DFT results

Crystal; Space group; System; Functional; Remark; Calculated minimum direct band gap [eV]; lab value
Ga2AlSbAs2; I-4m2; -; HSE06@PBE; -; 0.752; -
Rb2AgInCl6 double perovskite; Fm-3m; -1.5% biaxial strain in the (001) plane; HSE06@PBE; -; 2.216; -
ordered SnSe0.5S0.5; -; isolated sheet, in the Ge2SeS lattice; DFT-LDA; -; 1.220; -
β-Si3N4; -; initial space group P63/m; PBE0@PBE; -; 6.674; Si3N4 (cubic spinel, Fd-3m): band gap 4.8 eV (powder, soft X-ray absorption and emission spectroscopy)
KPd2O3; R-3m; +0.5% isotropic strain within the (0001) plane; DFT (PBE); -; 0.541; -
ordered W0.5Mo0.5O3; Pmm2; -2% isotropic strain within the (010) plane; HSE06@PBE; -; 2.132; -
ordered Cd0.5Hg0.5Se; P-4m2; -0.5% isotropic strain within the (001) plane; PBEsol0; -; 0.891; -
ordered W0.5Mo0.5S0.5Te1.5; P3m1; -2.4% isotropic strain within the (0001) plane; HSE06 hybrid DFT; -; 1.065; -
AuCuCl2; P3m1; -; PBEsol0; -; 1.568; -
Cs2RbBiF6; Fm-3m; -; DFT-LDA; -; 4.698; -
VAsO5; P-1; +1% isotropic strain within the (001) plane; r²SCANh; -; 2.451; -
Ca2NCl; R-3m; -; r2SCAN meta-GGA; -; 2.669; -
AgSbSeTe; P3m1; -2% biaxial strain in the (0001) plane; HSE06@PBE; doubtful; 0.896; -
wurtzite BeSe; P6_3mc; -1.5% isotropic strain within the (0001) plane; DFT (PBEsol); -; 4.085; unstrained BeSe (zincblende, F-43m): smallest direct gap 5.5 eV (direct gap at zone centre)
ordered CaZr0.5Ti0.5O3; P4/mmm; in the Pb2ZrTiO6 lattice; r²SCAN+rVV10; -; 2.878; -
ZnSe; -; +1.5% isotropic strain within the (001) plane; GW (G₀W₀@PBE); -; 2.243; ZnSe (F-43m): band gap 2.7 eV (p-type)
pyrite-type CdS2; Pa-3; -; HSE06@PBE; -; 2.433; -
MgZnO2; P3m1; +3% biaxial strain in the (0001) plane; HSE06@PBE; -; 3.542; MgZnO2 (alloy, P63mc): band gap 4.5 eV (film)
GeSiN2O; Cm; under biaxial strain of -1.5% in the (001) plane, other dimensions fixed; HSE06@PBE; -; 5.384; -
InN; -; P = 3 GPa; HSE03; -; 0.486; InN (wurtzite, P63mc) at ambient pressure: band gap 0.69 eV (298 K)
BNbO4; Cmmm; -; DFT (PBE); -; 1.074; -
alpha-Li2O; -; +1.6% isotropic strain within the (111) plane; HSE06@PBE; -; 6.867; -
Ge9Si5; R3m; -; DFT (PBEsol); -; 0.545; -
K4Cl3Br; Pmmm; -1.2% biaxial strain in the (010) plane; HSE06@PBE; -; 6.026; -